Calculated properties

When undoped CuInTe2 (I-42d) is measured, the band gap is 0.95 eV. r²SCAN predicts that a Tl dopant on an In site in chalcopyrite CuInTe₂ (1 in 10) has a calculated max. energy gap near EF of 0.273 eV and a calculated energy of the lowest unoccupied state relative to the highest occupied state of 0.273 eV.

rev-vdW-DF2 predicts that a Lu dopant on a Sc site in ScNi₂Ag (No. 123) (25% Lu) (remark: doubtful: differences from other cells or methods may come from unequal k-meshes, smearings or other settings) has a density of electronic states g(E) within roughly 0.4 eV on either side of the Fermi level of 0.412 states/eV per atom.

In experiments on Y2Ti2O5S2 (I4/mmm), the band gap is 1.9 eV. r2SCAN+rVV10 gives Y2Ti2O5S2 (I4/mmm) a calculated band-gap energy of 1.13 eV.

HISS gives Sc₃Zr₂N₄ (101̄1) (No. 166) (8.3 Å film) a calculated band-gap energy of 0.00 eV.